## BaCaAg2Te2F2 [P4mm], at 1 GPa
PET-OMat-S (machine-learned potential) results
volume: 23.1 Å³ per atom

## CuAu-ordered CuAlSe2 [P-4m2], +1.6% uniaxial strain along [110]
vdW-DF-cx results
volume: 21.4 Å³ per atom
lab value: unstrained CuAlSe2 (I-42d): volume = 21.54 Å³/atom (diffraction)

## hexagonal ordered CaCuSi$_{0.5}$Ge$_{0.5}$ [P$\bar{6}$m2]
r²SCAN results
remark: doubtful: it relaxed to a cell whose proportions differ from the given one's by over 8%
volume: 20.5 Å³ per atom

## scheelite-type BaMoO$_{4}$, under biaxial strain of +0.75% in the (001) plane
PET-OMat-S (machine-learned potential) results
volume: 17.5 Å³ per atom
lab value: unstrained BaMoO4 (I41/a): volume = 16.67 Å³/atom (298 K, diffraction)

## orthorhombic PbSn$_{2}$Te$_{3}$ [Immm]
GGA-PBEsol results
remark: doubtful: it relaxed to a cell whose proportions differ from the given one's by over 8%
volume: 31.9 Å³ per atom

## tetragonal HgAu$_{5}$Cu$_{2}$ [I4/mmm]
HSE results
volume: 16.7 Å³ per atom

## orthorhombic ScMoN$_{3}$ [Ama2], under biaxial strain of +3% in the (100) plane
MACE-MPA-0 (machine-learned potential) results
volume: 13.8 Å³ per atom

## Pd3Si2 [R-3m], +2.4% biaxial strain in the (0001) plane
r²SCAN results
volume: 14.7 Å³ per atom

## orthorhombic SnSi$_{2}$ [Imma]
r²SCAN results
volume: 24.3 Å³ per atom

## orthorhombic ZrMoSi [Pnma]
GGA-PBEsol results
volume: 16.5 Å³ per atom

## orthorhombic MoMnIrNi [Pmmm]
r2SCAN+rVV10 results
remark: doubtful
volume: 13.1 Å³ per atom

## rhombohedral Sr$_{2}$Au$_{3}$Pb [R$\bar{3}$m]
r2SCAN-L results
volume: 25.6 Å³ per atom

## monoclinic ordered ScHf$_{0.5}$Zr$_{0.5}$NO$_{2}$ [C2]
r²SCAN results
volume: 12.4 Å³ per atom

## rock-salt NbC, uniaxial strain ε = +0.75% along [111]
HSE results
volume: 11.1 Å³ per atom
lab value: unstrained NbC (Fm-3m): volume = 11.16 Å³/atom (diffraction)

## tetragonal LaTiAs [P4/nmm]
SCAN results
volume: 22.6 Å³ per atom

## rhombohedral LaHCl$_{2}$ [R3m]
HSE06+D3(BJ) results
volume: 21.6 Å³ per atom

## ScNbSn [P4/nmm]
rev-vdW-DF2 results
volume: 21.7 Å³ per atom

## monoclinic InPbI$_{2}$Br [Cm]
PET-MAD-S 1.6 (machine-learned potential) results
volume: 42.0 Å³ per atom

## TaTi5C3 [P31m]
PET-OMAD-S (machine-learned potential) results
volume: 13.0 Å³ per atom

## monoclinic AlBiSe$_{2}$ [C2/c]
HSE results
volume: 25.0 Å³ per atom

## cubic ordered MgZn$_{0.25}$Cd$_{0.75}$In [P$\bar{4}$3m]
HSEsol results
volume: 23.7 Å³ per atom

## orthorhombic Sc$_{3}$Pt$_{2}$Al [Immm], under biaxial strain of -2% in the (001) plane
r2SCAN+SOC results
volume: 18.5 Å³ per atom

## trigonal Pd$_{2}$Sn$_{3}$ [P$\bar{3}$m1]
GGA-PBEsol results
volume: 21.0 Å³ per atom

## rhombohedral MgCN$_{2}$ [R$\bar{3}$m]
r²SCAN results
volume: 7.2 Å³ per atom